A15 Mo₃Si (space group Pm3̄n) was studied in MACE-MPA-0 (machine-learned potential), where its average volume per atom equals 14.9 Å³ per atom. Experimentally, it has a volume of 14.58 Å³/atom (diffraction). Within GGA-PBEsol, the barium magnesium hydride Ba₂MgH₆ (space group P3̄m1) (remark: without LO-TO splitting) is found to have a highest-frequency Γ mode without LO–TO splitting of 1196 cm^-1.